Simulation summary

## matlockite (PbFCl) [P4/nmm, tetragonal], (100) surface plane, 4.1 Å film
HSE06@PBE results
calculated E$_g$: 4.84 eV
observed: bulk PbFCl (P4/nmm): optical gap 4.59 eV (single crystal, transmission edge)

## RuNi2AgAl4 [R-3m], neutral Ru-on-Ni antisite, 32-atom cell, from the pure elements
PET-OMat-S (machine-learned potential) results
ΔE$_f$: -0.20 eV

## S [Pm-3m], (001) surface, 20.3 Å film
GGA-PBE results
remark: doubtful: the cells may differ in a second way, such as a distortion that only some of them made, so their differences needn't come from the stated change
DOS near E$_F$ (about ±0.2 eV): 0.479 states/eV per atom

## orthorhombic MoGe$_2$(001), 8.5 Å film
GGA-PBE results
WF: 3.78 eV

## gray tin (Sn)
GGA-PBEsol results
length of lattice vector a: 6.530 Å
observed: a = 6.49 Å (α (grey, cubic))

## sodium iron cadmium arsenide Na$_2$FeCdAs$_2$ [P$\bar{4}$m2, tetragonal], (001) surface plane, 21.6 Å film
GGA-PBEsol results
average nearest-neighbor distance: 2.773 Å
distance between the top and bottom atomic planes of the slab: 19.44 Å
minimum atomic pair distance r$_{min}$: 2.626 Å

## intermetallic Al$_2$Cu [P$\bar{3}$m1, trigonal], Li atom occupying a Cu lattice site (LiCu), under +2% of biaxial strain in the (0001) plane ({111} on the underlying cubic axes), 1 in 9
GGA-PBEsol results
length of lattice vector a: 2.889 Å
c lattice constant: 6.145 Å
⟨d$_{NN}$⟩ (dopant site, 12-fold coordination): 2.742 Å
volumetric strain based on volume per atom: 0.739 %

## Mg3Cd [P63/mmc], neutral C interstitial, 24-atom cell, Cd-rich
PET-OMAD-S (machine-learned potential) results
ΔE$_f$: 1.02 eV

## C1 N1 Nb1 Ti1(110) [P4/mmm, tetragonal], 8.7 Å film
GGA-PBEsol results
surface energy γ: 1.57 J m-2

## Bi1 Sb1 Te3 [R3m, rhombohedral], sheet, 2 layers
PBE+D3 results
ionization energy: 4.85 eV

## Sr2RuSnO6 [I4/m, No. 87]
RPBE results
remark: doubtful: it includes the strain energy of another functional's geometry
enthalpy of formation: -1.77 eV per atom

## Ge2 N8 Si2 Sn1 Zr1 [Pm, monoclinic], neutral Si on the Ge site (SiGe) (site 2 of 2), 28-atom cell, from the pure elements
AM05 results
remark: doubtful: it includes the strain energy of another functional's geometry
ΔE$_f$: -2.06 eV

## vanadium chloride VCl$_3$ [R$\bar{3}$, rhombohedral]
revPBE results
DOS near E$_F$ (about ±0.2 eV): 0.963 states/eV per atom
near-E$_F$ spin polarization: 100 %
maximum site-projected spin moment: 1.820 Bohr magnetons

## 2H-MoS2 [P63/mmc], under +1.5% of biaxial strain in the (0001) plane
PBE+rVV10L results
calculated max. energy gap near E$_F$: 0.721 eV
calculated electronic gap between occupied and empty levels: 0.721 eV

## Ga5P2As3 [Cm]
PBEsol+D3 results
remark: doubtful: it includes the strain energy of another functional's geometry
enthalpy of formation: -0.34 eV per atom

## iron cobalt nickel boride Fe$_2$CoNiB$_4$ [Pm, monoclinic], Cu atom occupying a Fe lattice site (CuFe) (site 1 of 2), 12.5% Cu
GGA-PBEsol results
DOS near E$_F$ (about ±0.4 eV): 0.466 states/eV per atom
near-E$_F$ spin polarization: -7.63 %
net spin magnetization integrated over the cell: 0.916 Bohr magnetons
maximum site-projected spin moment: 0.517 Bohr magnetons